Computed values

At the HSEsol level, mercury molybdenum oxide (HgMoO4) (space group No. 88) shows a calculated band gap of 3.08 eV.
At the DFT-r2SCAN level, Na3Sc(BO3)2 (space group No. 2) shows a net magnetic moment μ of 0.00 μB per atom.
In the lab, LiGaSe2 (Pna21) shows a band gap of 3.3 eV (powder, diffuse reflectance). At the DFT-HSE06 level, LiGaSe2 (space group Pna21) shows a calculated band gap of 3.26 eV.
At the DFT-r2SCAN level, Mn2PdRhTe2 (space group P-4m2) shows a ΔH_f of -0.46 eV atom⁻¹.